Crystal  Space group  Case  Functional  Remark  Result  experiment
AgBiMgSr  F-43m  -  HSE06  doubtful: it includes the strain energy of another functional's geometry  formation energy per atom -0.36 eV per atom  -
Sc3As2S  Immm  -  MS0  -  formation energy per atom -1.67 eV per atom  -
wurtzite MgTe  P63mc  -  PET-OMat-S+D3(BJ) (machine-learned potential)  -  cell volume per atom 33.0 Å^3/atom  volume = 33.00 Å³/atom (diffraction)
CGeTi2 MAX phase  -  (10-10) plane strained biaxially by +1%  HSE06  -  computed band gap Eg 0.00 eV  unstrained CGeTi2 (P63/mmc): band gap = 0 eV (a metal, no gap)
RuNO2F6  Cmmm  at 6 GPa  SevenNet-0+D3(BJ) (machine-learned potential)  -  cell volume per atom 11.8 Å^3/atom  -
IrNiSn4  P4/mmm  -  PBEsol  -  bulk resistivity × MFP, basal plane 15.20 10⁻¹⁶ Ω m²; ρλ figure of merit for c-axis transport 20.40 10⁻¹⁶ Ω m²; Poisson's ratio νH in the Hill approximation 0.326; isotropic aggregate VP 4.170 km s⁻¹; shear sound speed (polycrystalline) 2.119 km s⁻¹; θD^el 258.2 K  -
Al3As6Ga4P  R3m  -3% [0001] uniaxial strain  r²SCAN  -  ΔE vs. the undeformed cell 9.291 meV atom⁻¹; uniaxial stress σ (positive in tension) -4.412 GPa  -
Hf2RuZn  P4/mmm  -  r²SCAN  -  cell volume per atom 17.3 Å^3/atom  -
KRhSe2  R-3m  -  PBEsol  -  cell volume per atom 22.2 Å^3/atom  -
Al2CuRu  Fm-3m  -  r²SCAN  -  near-Fermi-level density of states (DOS, window half-width ≈ 0.2 eV) 0.381 states/eV per atom; mean Fermi speed 7.270 10⁵ m/s; free-carrier plasma energy averaged over all directions 6.593 eV; direction-averaged ρλ 8.866 10⁻¹⁶ Ω m²  -
CdSnTe4Zn2  I-4  -1.5% [001] uniaxial strain  HSE06  -  strain averaged over the two transverse directions 0.581 %  -
Co3TaZn2  P4/mmm  -  PBEsol  -  cell volume per atom 12.2 Å^3/atom  -
S2Se4TeZn7  Cm  [001]–[010] shear strain: +1.8%  PBEsol  -  lowest Γ-point phonon frequency excluding acoustic modes (imaginary reported as negative) 38.81 cm⁻¹  -
AlGa4Sb5  R3m  -  rMS-RPBEl  doubtful: it includes the strain energy of another functional's geometry  formation energy per atom -0.15 eV per atom  -
Ag2BiCl6Tl  R3  -  r²SCAN  doubtful  electron effective mass 2.50 m_0  -
ScSrTe4Y  P2/m  (001) plane strained biaxially by +2.4%, remaining dimensions unchanged  PBEsol  -  computed Eg^dir 0.588 eV  -
Al2BrIS2  Pmm2  -  rVV10  -  shear modulus (VRH average) 22.26 GPa; polycrystalline Young's modulus (Hill) 53.78 GPa; Poisson's ratio νH in the Hill approximation 0.208  -
AlHf2Ti  P4/mmm  -  r²SCAN  -  cell volume per atom 19.3 Å^3/atom  -
Sr2Au  Fm-3m  -  MS2  -  near-Fermi-level density of states (DOS, window half-width ≈ 0.2 eV) 1.050 states/eV per atom; mean Fermi speed 3.586 10⁵ m/s  -
zirconia (ZrO2)  C2/m  -  r²SCAN  -  mean Zr-site bond distance (CN = 6) 2.106 Å  -
chalcopyrite BCuSe2  -  -1.5% [110] uniaxial strain  r²SCAN  -  cell length a 5.246 Å; unit-cell parameter c 9.752 Å; theoretical density 5.750 g/cm³; average nearest-neighbor distance 2.153 Å; shortest Cu–X distance (X in the first shell) 2.362 Å; longest Cu–neighbour distance in the first coordination sphere 2.375 Å  -
LiRbTe  P4/nmm  -  r²SCAN  -  electron effective mass 0.26 m_0  -
BiS3Sc  R3c  -0.8% [1-100] uniaxial strain  PET-OMAD-S (machine-learned potential)  -  lowest Γ-point phonon frequency excluding acoustic modes (imaginary reported as negative) 57.87 cm⁻¹  -
TaPd5  P2/m  -  TM  -  near-Fermi-level density of states (DOS, window half-width ≈ 0.4 eV) 0.534 states/eV per atom  -